With r²SCAN, we obtain for RbHf3N4 in R-3m a ρ_calc of 10.26 g/cm^3, an E_hull (compound itself excluded from the hull) of 30 meV/atom, a cohesion energy of 6.49 eV per atom and a density of states at the Fermi energy of 0.15 per eV per atom.
With the study of adsorption in BEEF-vdW (on RPBE's structures), we obtain for the (103) surface of CuSn2As3 in I-4m2 a Bayesian error estimate for the OH adsorption energy (BEEF-vdW) of 0.11 eV.
Calculations on Cu3Te4Ti in P-43m, No. 215 with r²SCAN+rVV10 yield a B0 of 35 GPa.
Calculations on CoSiTa in Pnma, No. 62 with RPBE (remark: −1.79 eV on another face) yield a N adsorption energy (RPBE) of -1.04 eV.
As measured, ZrO2 (phase not stated) has a band gap of 5.8 eV. Calculations on zirconia in Pbca, No. 61 with HSE06 yield a calculated energy gap of 5.2 eV.
With r²SCAN+rVV10, we obtain for In17CmAs6Se36 in P1, No. 1 a modulus of rigidity (G) of 11 GPa and a Young's modulus of 28 GPa.
Calculations on a (01-11) slab of AlY2Zn16 in R3m, No. 160 with r²SCAN yield a surface energy per unit area of 1.2 J/m^2.
With PBEsol, we obtain for Ba3Ga3NbO14Ti2 in P321, No. 150 an average volume per atom of 15 Å^3/atom.
Calculations on BNiRh2Y in P4/mmm, No. 123 with r²SCAN yield a formation energy of -0.7 eV per atom.
With optB86b-vdW, we obtain for bismuthyl nitrate in P-1, No. 2 a magnetic moment of 0.0 μB/atom.
With r²SCAN, we obtain for AlCsLa4O20Ta4Ti in P-1, No. 2 a magnetic moment of 0.0 μB/atom.
Calculations on Ge2Si in P-42m, No. 111 with r²SCAN yield a modulus of rigidity (G) of 61 GPa and a Young's modulus of 146 GPa.
With HSE06, we obtain for In2S4Te in I4/m, No. 87 a calculated minimum vertical gap between the valence and conduction bands of 2.71 eV and a calculated Eg^SOC of 2.42 eV.
In experiments on Sb2SnTe4 (R-3m), the volume is 31.94 Å³/atom (diffraction). With optB86b-vdW, we obtain for Sb2SnTe4 in R-3m, No. 166 an average volume per atom of 32 Å^3/atom.
With r²SCAN, we obtain for Pt6Al3Ge2Si in P21 a formation energy of -0.8 eV per atom.
Calculations on CNTh in C2/m, No. 12 with r²SCAN yield a ρ_calc of 8.42 g/cm^3 and a cohesion energy of 7.26 eV per atom.